When M'-type dysprosium orthotantalate (-3% uniaxial strain along [010], other dimensions held) is calculated with SCAN (remark: not the ground state), the magnetic moment per atom is 0.8 μB/atom.
When Fe<sub>4</sub>CoPtNi<sub>4</sub> (Pm, monoclinic) (+1.5% biaxial strain in the (001) plane) is calculated with PBE, the magnetic moment per atom is 1.5 μB/atom.
We ran revTPSS on paraelectric hexagonal YMnO3 (P63/mmc) and found that its magnetic moment per atom is 0.8 μB/atom. Measurements on YMnO3 (hexagonal, P63cm) find a saturation moment per atom of 0.04 μB (in a saturating field, average per Mn over oxygen-deficient strained film on Al2O3 with coexisting ferromagnetic and antiferromagnetic regions, SQUID magnetometry).
When Li<sub>3</sub>Co<sub>4</sub>O<sub>4</sub>F<sub>3</sub> (I4/mmm, tetragonal) (+2% biaxial strain in the (001) plane, other dimensions held) is calculated with PBE, the magnetic moment per atom is 0.9 μB/atom.
When ScRuFe<sub>2</sub>O<sub>6</sub> (R3, rhombohedral) is calculated with PBEsol, the magnetic moment per atom is 0.1 μB/atom.
When SrPbV<sub>2</sub>O<sub>6</sub> (Amm2, orthorhombic) is calculated with r2SCAN, the magnetic moment per atom is 0.0 μB/atom.
We ran revPBE on PtFe (R-3m) and found that its magnetic moment per atom is 1.6 μB/atom. In experiments on PtFe (P4/mmm), the saturation moment per atom is 1.7 μB (magnetization).
When CdNiV3O10 (C2/m) is calculated with PBE+U, the magnetic moment per atom is 0.1 μB/atom.
We ran PBE+U on LiCo2VO6 (C2/m) and found that its magnetic moment per atom is 0.0 μB/atom.
We ran WC on SrPbRu<sub>2</sub>O<sub>6</sub> (I-42m, tetragonal) and found that its magnetic moment per atom is 0.3 μB/atom.
We ran LDA on MnFeAl<sub>2</sub>Sn<sub>2</sub> (P-4m2, tetragonal) (-3.6% biaxial strain in the (001) plane, other dimensions held) and found that its magnetic moment per atom is 0.4 μB/atom.
We ran PBE+U on RbLiCrO<sub>3</sub> (Cmcm, orthorhombic) and found that its magnetic moment per atom is 0.3 μB/atom.
We ran PBEsol on GdAs (Fm-3m) and found that its magnetic moment per atom is 3.5 μB/atom.
When TaCrTe4 (P2/m, no. 10) is calculated with LAK, the magnetic moment per atom is 0.5 μB/atom.
When FeCo<sub>3</sub>PtNi<sub>3</sub> (P-4m2, tetragonal) (+1.6% uniaxial strain along [001]) is calculated with vdW-DF-C09, the magnetic moment per atom is 1.2 μB/atom.
When Rb<sub>2</sub>CoZnF<sub>6</sub> (P4/mmm, tetragonal) is calculated with PBE+U, the magnetic moment per atom is 0.3 μB/atom.
We ran PBE+U on MnAl2Te4 (I-42m) and found that its magnetic moment per atom is 0.0 μB/atom.
When VAlO3 (R32) (+1% uniaxial strain along [11-20]) is calculated with PBEsol, the magnetic moment per atom is 0.4 μB/atom.
When MnB<sub>2</sub>VO<sub>6</sub> (R-3, rhombohedral) is calculated with LDA+U, the magnetic moment per atom is 0.6 μB/atom.
When Co2Pd (P4/mmm) is calculated with PBEsol, the magnetic moment per atom is 1.4 μB/atom.
When VWMo<sub>2</sub>S<sub>8</sub> (P-6m2, hexagonal) (on the lattice of TaWMo2S8) is calculated with PBE+D3(BJ), the magnetic moment per atom is 0.1 μB/atom.
We ran PBEsol on La<sub>2</sub>CoO<sub>4</sub> (I4/mmm, tetragonal) and found that its magnetic moment per atom is 0.2 μB/atom.
When orthorhombic Ca<sub>3</sub>Mn<sub>2</sub>O<sub>7</sub> (Cmc2<sub>1</sub>, orthorhombic) (-1.5% uniaxial strain along [001]) is calculated with LDA, the magnetic moment per atom is 0.5 μB/atom.
When LiAuReCl<sub>6</sub> (R3, rhombohedral) is calculated with r2SCAN, the magnetic moment per atom is 0.3 μB/atom.
When V<sub>3</sub>Sb<sub>2</sub>Se<sub>3</sub> (P-62m, hexagonal) (+2.4% uniaxial strain along [0001], other dimensions held) is calculated with PBEsol, the magnetic moment per atom is 0.5 μB/atom.
When Li<sub>3</sub>Co<sub>2</sub>NiO<sub>6</sub> (C2/m, monoclinic) (+0.8% biaxial strain in the (001) plane) is calculated with PBEsol, the magnetic moment per atom is 0.1 μB/atom.
We ran PBEsol on Mn3PtO (P-4m2) and found that its magnetic moment per atom is 0.0 μB/atom.
When TaCrN<sub>2</sub> (P4/mmm, tetragonal) (+4.5% biaxial strain in the (001) plane, other dimensions held) is calculated with HSE06, the magnetic moment per atom is 0.7 μB/atom.
We ran PBEsol on hexagonal gadolinium sesquioxide (+0.5% biaxial strain in the (0001) plane) and found that its magnetic moment per atom is 2.8 μB/atom.
We ran PBE+D3(BJ) on ZrVS<sub>2</sub>Se<sub>2</sub> (P-3m1, trigonal) and found that its magnetic moment per atom is 0.2 μB/atom.
We ran LDA on Ta<sub>2</sub>CrC<sub>2</sub> (R-3m, rhombohedral) (spins alternating (11-20) planes) and found that its magnetic moment per atom is 0.0 μB/atom.
When cobalt metal (Fm-3m, cubic) is calculated with LDA+SOC, the magnetic moment per atom is 1.5 μB/atom. Measurements on it find a saturation moment per atom of 1.7 μB (fcc, approximate value).